Calculated properties

According to revPBE, monoclinic tin titanium tungsten telluride SnTiWTe<sub>6</sub> (Cm) has a density of states within about 0.2 eV of the Fermi energy of 0.495 states/eV per atom. At the DFT (PBE) level, tetragonal Ti-Co-Al compound TiCo<sub>2</sub>Al<sub>2</sub> (I4mm) (+1% uniaxial strain along [100]) shows a density of states within about 0.2 eV of the Fermi energy of 0.732 states/eV per atom. According to r2SCANh, rhombohedral aluminum carbide has a calculated bandgap energy of 2.26 eV. Experiment gives it a band gap of 2.3 eV (single crystal, optical absorption). According to PBE+D3(BJ), monoclinic MoSSe (Cm) (at 0.5 GPa) has an atomic volume of 18.3 Å^3/atom. At the LAK level, tetragonal ordered Hf<sub>0.5</sub>Ti<sub>0.5</sub>N (P4/mmm) (+1.5% biaxial strain in the (001) plane) (remark: doubtful) shows a strain energy per atom of 8.536 meV per atom. At the PET-OMat-S (machine-learned potential) level, orthorhombic Ti-Ta-Ru-Co compound TiTaRuCo (Pmmm) shows an atomic volume of 14.8 Å^3/atom. At the DFT (LDA) level, monoclinic cobalt vanadium selenide CoV<sub>2</sub>Se<sub>4</sub> (C2/m) (+2% uniaxial strain along [100], other dimensions held) shows a density of states within about 0.2 eV of the Fermi energy of 0.798 states/eV per atom, a strain energy per atom of 4.453 meV per atom and a stress along the uniaxial loading direction (positive for tension) of 4.218 GPa. At the GW (G0W0@PBE) level, rutile germania (P4<sub>2</sub>/mnm) (-1% biaxial strain in the (100) plane) shows a calculated bandgap energy of 3.30 eV. Experiment gives unstrained GeO2 (rutile, P42/mnm) a band gap of 4.68 eV. At the DFT (LDA) level, wurtzite InAs (P63mc) shows a cell parameter a of 4.251 angstrom, a c-axis length of 6.990 angstrom, a crystallographic density D<sub>x</sub> of 5.761 g/cm^3 and a mean NN distance of 2.607 angstrom. As measured, InAs (P63mc) has a = 4.274 Å (wurtzite). As measured, InAs (F-43m) has a density of 5.655 g/cm³ (single crystal, 293 K). At the r2SCAN+D3(BJ)-ATM level, TaZrCN (P3m1) shows an atomic volume of 11.8 Å^3/atom. At the PBE+D3(BJ) level, hexagonal WMoS<sub>2</sub>Te<sub>2</sub> (P-6m2) (+4.5% biaxial strain in the (0001) plane, other dimensions held) shows a strain energy per atom of 50.40 meV per atom and an average in-plane stress (σ<sub>xx</sub> + σ<sub>yy</sub>)/2 (tensile > 0) of 8.174 GPa. According to DFT (PBEsol), β-germanium nitride (+0.5% biaxial strain in the (0001) plane) has an electron effective mass of 0.23 m₀. At the DFT (PBE) level, PbTiN2 (R-3m) (at 6 GPa) shows a density of states within about 0.2 eV of the Fermi energy of 0.147 states/eV per atom. According to DFT (r2SCAN), hexagonal rhenium diboride (at 4 GPa) has a density of states within about 0.2 eV of the Fermi energy of 0.195 states/eV per atom and a m.p. of 2649 K. Experimentally, ReB2 (P63/mmc) at ambient pressure has a melting point of 2400 °C, or 2673 K. According to PET-OMat-S (machine-learned potential), orthorhombic vanadium pentasulfide (Pmmn) has a formation energy of -0.52 eV atom⁻¹. According to DFT (PBE), hexagonal Ca-Pt compound CaPt<sub>5</sub> (P6/mmm) has a density of states within about 0.2 eV of the Fermi energy of 0.611 states/eV per atom. According to DFT (r2SCAN), Ag2LiScCl6 (Fm-3m) (at 3 GPa) has a harmonic average of the effective mass of holes over crystal directions of 1.241 m₀. According to DFT (PBE), a free-standing 2D crystal of Ge<sub>2</sub>SiP<sub>3</sub> (+4.5% biaxial strain in its plane) has an electron affinity χ of 4.41 eV. According to DFT (PBEsol), monoclinic ordered Mg<sub>0.5</sub>Zn<sub>0.5</sub>Se (Cm) (+2.4% uniaxial strain along [001]) has a cell parameter a of 15.10 angstrom, a cell length b of 4.049 angstrom, a c-axis length of 7.280 angstrom, a crystallographic density D<sub>x</sub> of 4.208 g/cm^3, a mean NN distance of 2.481 angstrom and a shortest center-to-vertex distance in the Mg coordination polyhedron of 2.542 angstrom. According to PET-OMat-S (machine-learned potential), monoclinic PtPdGeSi (Pm) (-3% uniaxial strain along [100], other dimensions held) has a strain energy per atom of 9.075 meV per atom and a stress along the uniaxial loading direction (positive for tension) of -6.281 GPa. According to DFT (PBEsol), Co (Fm-3m) has a density of states within about 0.2 eV of the Fermi energy of 1.139 states/eV per atom, a mean Fermi velocity ⟨v<sub>F</sub>⟩ of 3.754 10⁵ m/s, a spin polarisation near the Fermi level of -74.18 %, a VRH shear modulus G of 114.6 GPa, a modulus of elasticity (Hill average) of 296.8 GPa and a C<sub>11</sub> of 331.5 GPa. Experimentally, it has a Young's modulus of 199.7 GPa (β (fcc), 298 K) and a C11 of 225 GPa (298 K). Experimentally, Co (hcp, P63/mmc) has a shear modulus of 76.4 GPa. According to DFT (PBE), tetragonal cadmium iron oxide CdFeO<sub>2</sub> (P4/mmm) (on the lattice of MgCdO2) has a magnetic moment of 1.01 μ_B/atom. At the DFT (PBE) level, cubic ZrO2 (Fm-3m) shows a lowest q = 0 optical phonon frequency ν<sub>opt</sub> (minus sign if imaginary) of 218.8 1/cm. According to MACE-MPA-0 (machine-learned potential), tetragonal lead titanium niobium oxide Pb<sub>2</sub>TiNbO<sub>6</sub> (P4/mmm) has a lowest q = 0 optical phonon frequency ν<sub>opt</sub> (minus sign if imaginary) of -71.95 1/cm.